Crystal	Symmetry	Method	Result	experimental value
zinc-blende GaP	-	PET-OMAD-S (machine-learned potential)	G_VRH 45.11 GPa; E_Hill 113.6 GPa; stiffness matrix element C11 119.0 GPa; stiffness matrix element C12 58.14 GPa; stiffness matrix element C44 58.74 GPa; Poisson's ratio from the Hill-averaged bulk and shear moduli 0.259	shear modulus = 56.5 GPa, Young's modulus = 140 GPa, C11 = 141.2 GPa (cubic ZnS structure), C12 = 62.03 GPa (zinc blende, 300 K), C44 = 70.47 GPa (single crystal, 300 K), Poisson's ratio = 0.307 (zincblende)
scheelite WCaO4	-	PET-OMAD-S (machine-learned potential)	G_VRH 28.31 GPa; E_Hill 76.12 GPa; stiffness matrix element C11 142.2 GPa; stiffness matrix element C12 69.54 GPa; stiffness matrix element C13 47.10 GPa; stiffness matrix element C33 127.9 GPa	shear modulus = 37 GPa, Young's modulus = 96 GPa, C11 = 141 GPa (scheelite, single crystal, 298 K), C12 = 55.4 GPa (single crystal, 293 K), C13 = 50.4 GPa (single crystal, 293 K), C33 = 135.6 GPa (4.2 K, ultrasound velocities)
wolframite-type TaScO4	-	PET-OMAD-S (machine-learned potential)	G_VRH 71.10 GPa; E_Hill 187.9 GPa; Poisson's ratio from the Hill-averaged bulk and shear moduli 0.322; vL (polycrystal) 6.240 km s⁻¹; vt (polycrystal) 3.199 km s⁻¹; Debye temperature ΘD from the average sound velocity 472.0 K	-
Zn5Sr	#191	PET-OMAD-S (machine-learned potential)	G_VRH 34.10 GPa; E_Hill 86.67 GPa; stiffness matrix element C11 94.69 GPa; stiffness matrix element C12 41.46 GPa; stiffness matrix element C13 43.42 GPa; stiffness matrix element C33 126.6 GPa	-